Computed values

Task: estimate the r²SCAN result for CoFe4Hf5 in P4/mmm.
Answer: net moment 0.00 μB per atom

Q: What does HSE06 give for CsFeInH6 in P312?
A: The calculated least direct gap is 3.18 eV and the calculated band gap with spin-orbit coupling is 2.96 eV.

Q: What does r²SCAN give for PtDyGe2 in Immm?
A: The mean Bader charge (Dy) is 1.66 e, the mean Bader charge (Pt) is -1.36 e and the mean Bader charge (Ge) is -0.15 e.

Q: What does r²SCAN give for InFeCu2S4 in I-42m?
A: The electron mass (in the ab plane) is 2.2 m_e and the electron mass (along c) is 7.0 m_e.

Q: What does r²SCAN give for Nb3Ta4Hf in P4/mmm?
A: The reflectance (450 nm) is 45 %, the reflectance (550 nm) is 41 %, the reflectance (633 nm) is 58 % and the reflectance (650 nm) is 62 %.

Q: What does r²SCAN give for FeTa3 in Pm-3n?
A: The plasma frequency is 1.98 eV, the rms Fermi velocity is 1.84 ×10⁵ m/s and the resistivity times mean free path is 26.1 ×10⁻¹⁶ Ω m².

Q: What does r2SCAN+rVV10 give for AlInMnSe4 in I-4?
A: The elastic constant (C16) is 0.4 GPa.

Task: estimate the r²SCAN result for AlHfRu2 in P4/mmm.
Answer: electrons per atom (filled shells, Ru 4d) 7.5, band centre from the Fermi level (filled shells, Ru 4d) -2.15 eV, electrons per atom (filled shells, Hf 5d) 2.9, band centre from the Fermi level (filled shells, Hf 5d) -2.86 eV, electrons per atom (filled shells, Al 3p) 2.1 and band centre from the Fermi level (filled shells, Al 3p) -3.11 eV

Q: What does r2SCAN+U+rVV10 give for CrMgKBr6 in P-31c?
A: The hole mass (in the ab plane) is 7.3 m_e and the hole mass (along c) is 19 m_e.

Task: estimate the r²SCAN result for Zn5RuTi6 in Cmmm.
Answer: absorption of a small sphere in water (400 to 700 nm) 15 μm²/μm³ and absorption of a small sphere in water (700 to 1350 nm) 3.6 μm²/μm³

Q: What does r²SCAN give for Pd8GaAs2 in Immm?
A: The unscreened plasma energy of free electrons is 4.10 eV, the least unscreened plasma energy over polarisations is 3.74 eV, the plasmonic quality −ε1/ε2 at 633 nm is 0.14, the sunlight absorbed by an opaque piece is 39 %, the daylight through a 10 nm film is 22 % and the width of hyperbolic range is 0.00 eV.

Task: estimate the r²SCAN result for MgGa2S4 (magnesium thiogallate) in C2/c.
Answer: volume 21.1 Å³ per atom
Experiment gives it a volume of 20.81 Å³/atom (diffraction).